Compound & Functional & Calculated band gap [eV] & measured \\
\hline
c-BAs & GW (G0W0@PBE) & 1.7 & band gap 1.82 eV (cubic (zinc blende), single crystal, 300 K, UV-visible absorption) \\